DFT results

Task: estimate the HSE06+D3 result for C6ON4 [P2_1/c].
Answer: formation energy from the elements 0.59 eV per atom

Task: estimate the DFT-r2SCAN result for cubic GaMo4S8.
Answer: formation energy from the elements -0.93 eV per atom

Task: estimate the DFT-r2SCAN result for Sr3Ag6Cd5 [Immm].
Answer: crystal density 7.24 g/cc, energy above the lowest-energy combination of other phases 2 meV atom⁻¹, E_coh 2.26 eV per atom and electronic density of states at the Fermi level N(EF) 0.42 per eV per atom

As measured, PbTiO3 (P4mm) has a volume of 12.67 Å³/atom (158 K, diffraction).
Task: estimate the r²SCAN+rVV10 result for cubic PbTiO3 [Pm-3m].
Answer: V/N 12.1 Å3/atom